{"compound": "BInO3", "space_group": "C2/c", "method": "r2SCAN meta-GGA", "calculated minimum vertical gap between the valence and conduction bands [eV]": 3.43}
{"compound": "Mg7W3Mo3(OH)2N12", "space_group": "P3m1", "method": "HSE06 hybrid DFT", "calculated minimum vertical gap between the valence and conduction bands [eV]": 2.14, "bandgap calculated with spin–orbit coupling (SOC) [eV]": 0.88}
{"compound": "Y2Te3", "space_group": "R-3m", "method": "HSE06 hybrid DFT", "calculated minimum vertical gap between the valence and conduction bands [eV]": 2.34, "bandgap calculated with spin–orbit coupling (SOC) [eV]": 1.34}
{"compound": "AlBaLaO5Sr", "space_group": "Pnma", "method": "HSE06 hybrid DFT", "calculated minimum vertical gap between the valence and conduction bands [eV]": 4.94, "ρ [g cm⁻³]": 5.70, "energy relative to the most stable decomposition products [meV/atom]": 68}
{"compound": "Al3Dy5O12", "space_group": "Ia-3d", "method": "HSE06 hybrid DFT", "remark": "4f levels left out", "calculated minimum vertical gap between the valence and conduction bands [eV]": 5.45}
{"compound": "BiCaO6SrY", "space_group": "P-1", "method": "HSE06 hybrid DFT", "calculated minimum vertical gap between the valence and conduction bands [eV]": 4.00, "bandgap calculated with spin–orbit coupling (SOC) [eV]": 3.85}
{"compound": "C2CoY", "space_group": "P4_1", "method": "HSE06 hybrid DFT", "calculated minimum vertical gap between the valence and conduction bands [eV]": 1.11}
{"compound": "CaO6Ta2", "space_group": "Pbcn", "method": "HSE06 hybrid DFT", "calculated minimum vertical gap between the valence and conduction bands [eV]": 6.05, "bandgap calculated with spin–orbit coupling (SOC) [eV]": 5.95, "measured": "CaO6Ta2 (phase not stated): band gap = 4.0 eV"}
{"compound": "β-CdP2", "method": "HSE06 hybrid DFT", "calculated minimum vertical gap between the valence and conduction bands [eV]": 2.30, "measured": "band gap = 2.02 eV (single crystal, 293 K)"}
{"compound": "GeSi5", "space_group": "Pbam", "method": "HSE06 hybrid DFT", "calculated minimum vertical gap between the valence and conduction bands [eV]": 1.45, "bandgap calculated with spin–orbit coupling (SOC) [eV]": 1.43}
{"compound": "O2Si", "space_group": "Ia-3d", "method": "HSE06 hybrid DFT", "calculated minimum vertical gap between the valence and conduction bands [eV]": 7.61, "measured": "O2Si (P42/mnm): optical gap = 8.75 eV (single crystal, 290 K, optical absorption threshold)"}
{"compound": "Ca3MoO6", "space_group": "P2_1/c", "method": "HSE06 hybrid DFT", "calculated minimum vertical gap between the valence and conduction bands [eV]": 4.00}